First-principles data

Formula	Space group	Case	Method	Result	experiment
Ti3CrTe6	R-3, No. 148	-	DFT (r2SCAN)	theoretical density 6.090 g/cm3; mean nearest-neighbor separation 2.797 Å; a-axis length 6.753 Å; c-axis length 19.91 Å; average of the 6 shortest interatomic distances from the Cr site 2.804 Å	-
KAg2SbCl6	R3, No. 146	-	HSE06+BSE	E_b^exc of the direct-exciton ground state 0.854 eV; excitation energy of the lowest-lying bright excitonic state 3.272 eV; BSE refractive index at 589 nm 2.117	-
orthorhombic iodine	-	-	DD-PBE0	calculated direct band gap 1.631 eV	band gap 1.3 eV
TaP	I41md	-1% uniaxial strain along [001]	DFT (r2SCAN)	volume 15.7 A^3/atom	-